Simulation summary

MgCuIn (F-43m); PBEsol; average volume per atom: 19.7 Å³ per atom
SnSc₂C (#166); r2SCAN+D3(BJ)-ATM; formation energy: -0.84 eV per atom
β-tungsten, -0.5% [110] uniaxial strain; PBEsol; minimum optical phonon frequency ω_min at the Γ point (imaginary modes negative): 99.98 cm⁻¹
SnNiLuLi (#216); SevenNet-l3i5 (machine-learned potential); minimum optical phonon frequency ω_min at the Γ point (imaginary modes negative): 116.9 cm⁻¹
CsAgAsCl6 (C2); optB88-vdW; formation energy: -1.06 eV per atom
magnesium boron nitride (Mg₃BN₃) (#123); PBEsol; average volume per atom: 10.7 Å³ per atom [measured: Mg3BN3 (P63/mmc): volume 12.46 Å³/atom (diffraction)]
Cu₂SiS₃ (#44); LDA (remark: doubtful: it includes the strain energy of another functional's geometry); formation energy: -0.56 eV per atom
Al₄AuRhY₂ (#38); PET-OMAD-S (machine-learned potential); bulk modulus B0: 95 GPa
PtSr₂H₄ (#139); mBEEF; average volume per atom: 15.3 Å³ per atom
KRb₃I₄ (#65); r2SCAN+D3(BJ)-ATM (remark: without LO-TO splitting); highest phonon wavenumber at q = 0 (without LO–TO splitting): 108 cm⁻¹
IrLi (#187); vdW-DF; formation energy: -0.29 eV per atom
Ag₂CaGe (#166); PET-OMAD-S (machine-learned potential) (remark: without LO-TO splitting); highest phonon wavenumber at q = 0 (without LO–TO splitting): 206 cm⁻¹
InNdOSe₂ (#129), at a pressure of 3 GPa; HSE06; maximum site-projected spin moment: 2.830 μB
ZnLaSn (P4/nmm); r2SCAN; crystal density: 6.828 g/cm3; mean distance to the closest neighbouring atom: 2.962 Å; unit-cell parameter a: 4.728 Å; c lattice constant: 7.027 Å; mean bond length between the Zn site and its 12 nearest neighbours: 3.120 Å
Ga₃N₂P (#157); r2SCAN; formation energy: -0.39 eV per atom
MgLi2SnSe3Te (Cm); PBEsol; theoretical smallest valence-to-conduction band gap at the same k-point: 1.140 eV
ZrNi2 (Fd-3m); HSE06; density of states within about 0.2 eV of the Fermi energy: 0.566 states/eV per atom
Ca2ScTaO6 (Fm-3m); r2SCAN+D3(BJ)-ATM; maximum phonon frequency at Γ (simulation cell): 927.2 cm⁻¹
CuCdAs (P63mc); PBEsol; average volume per atom: 20.3 Å³ per atom
CsPb2F5 (I4/mmm); r2SCAN; unit-cell parameter a: 4.731 Å; c lattice constant: 13.85 Å; crystal density: 6.885 g/cm3; mean distance to the closest neighbouring atom: 2.450 Å; min. Pb–1NN distance: 2.319 Å; d_max from Pb to its first coordination shell: 2.398 Å
Al2Ga2P2AsSb (Pmm2); HISS; average volume per atom: 22.7 Å³ per atom
MoWSi₄ (#123); PBEsol; density of states within about 0.4 eV of the Fermi energy: 0.126 states/eV per atom; maximum phonon frequency at Γ (simulation cell): 444.3 cm⁻¹
FeNbW (#74); r2SCAN (remark: without LO-TO splitting); highest phonon wavenumber at q = 0 (without LO–TO splitting): 388 cm⁻¹
Pb₅S₄Se (#139); r2SCAN; electron effective mass m*: 0.17 m_e
AlInMn (#131); SevenNet-l3i5 (machine-learned potential) (remark: not the ground state); bulk modulus B0: 83 GPa
CuCd₂Pt₃ (#164); HSE06; formation energy: -0.23 eV per atom
Mo2Ga (I4/mmm); HSE06; density of states within about 0.2 eV of the Fermi energy: 0.626 states/eV per atom; Fermi-surface average of vF: 4.704 10⁵ m/s
SnMg₃O (#221); LDA; minimum optical phonon frequency ω_min at the Γ point (imaginary modes negative): 161.0 cm⁻¹
CaSiAs₂ (#122); r2SCAN; formation energy: -0.70 eV per atom
chalcopyrite copper indium diselenide (#122), +0.8% (110) biaxial strain; r2SCAN; minimum optical phonon frequency ω_min at the Γ point (imaginary modes negative): 58.66 cm⁻¹
SnZr₂Se₃Te₃ (#156); LDA (remark: without LO-TO splitting); highest phonon wavenumber at q = 0 (without LO–TO splitting): 241 cm⁻¹
GaKS₃ (#36); PBEsol; formation energy: -0.43 eV per atom